Simulation summary

WC-type VN | DFT-r2SCAN | cell volume per atom 8.5 A^3/atom [measured: VN (Fm-3m): volume 8.79 Å³/atom (diffraction)]
NaAuO (space group I4/mmm, #139) | DFT-r2SCAN | heat of formation -0.94 eV/atom
Li3V6O13 (space group Cm, #8) | r²SCAN+U (remark: the magnetic order is undecided) | net spin moment 0.32 μ_B/atom
Cr2RhVS6 (space group R-3, #148) | r²SCAN+rVV10 | highest magnetic moment on any atom 2.68 μB | saturation magnetic polarisation Js 0.00 T | energy of the lowest non-ferromagnetic order relative to the ferromagnetic state -6.4 meV per magnetic atom